CdInGaS4 [P222] by DFT (PBEsol) -> computed smallest direct gap 1.495 eV; vs lab value: CdInGaS4 (phase not stated): smallest direct gap = 2.85 eV (single crystal, 77 K, optical absorption edge)
Sn$_2$SSe$_3$ [No. 164] by DFT (LDA) -> computed smallest direct gap 0.846 eV
BaSrHfTiO6 [Cm], -2% uniaxial strain along [001] by DFT (r2SCAN) -> computed smallest direct gap 2.873 eV
Sn$_2$Pt$_2$S$_7$Se [No. 8], -3% [010] uniaxial strain by HSE06@PBE -> computed smallest direct gap 1.611 eV
SnSi5Ge6 [C2] by DFT (PBE) -> computed smallest direct gap 0.596 eV
KScSn2O6 [Amm2] by DFT (PBEsol) -> computed smallest direct gap 1.998 eV
cubic perovskite CdCsF3 by PBE0@PBE -> computed smallest direct gap 7.512 eV
ZrCl$_4$ [No. 13] by HSE06@PBE -> computed smallest direct gap 5.193 eV
PbFCl-type BaFBr, under uniaxial strain of +2.4% in the [110] direction, other dimensions fixed by hybrid DFT (HSE06) -> computed smallest direct gap 6.094 eV; vs lab value: unstrained BaFBr (P4/nmm): optical gap = 7.6 eV (excitation spectrum threshold)
SnSiO$_4$ [No. 65] by rev-vdW-DF2 -> computed smallest direct gap 1.635 eV
Si$_3$Ge$_5$ [No. 215], (001) plane strained biaxially by +1% by GW (G0W0 from PBE) -> computed smallest direct gap 0.884 eV
anatase TiO2 [I41/amd], +3% biaxial strain in the (001) plane by GW (G0W0 from PBEsol) -> computed smallest direct gap 3.861 eV; vs lab value: unstrained TiO2 (anatase, I41/amd): smallest direct gap = 3.98 eV (experiment quoted from earlier work)